{"formula": "MgBaSiS4", "sg": "Ama2, #40", "xc": "r²SCAN+rVV10", "atomic volume [Å³/atom]": 25.3}
{"formula": "hexagonal Y2O3", "sg": "P-3m1, #164", "xc": "r²SCAN", "atomic volume [Å³/atom]": 13.5, "experiment": "Y2O3 (Ia-3): volume 14.89 Å³/atom (diffraction)"}
{"formula": "SnInOsY6", "sg": "Immm, #71", "xc": "r²SCAN", "atomic volume [Å³/atom]": 28.4}
{"formula": "Ni4YB", "sg": "P6/mmm, #191", "xc": "r²SCAN", "atomic volume [Å³/atom]": 12.2}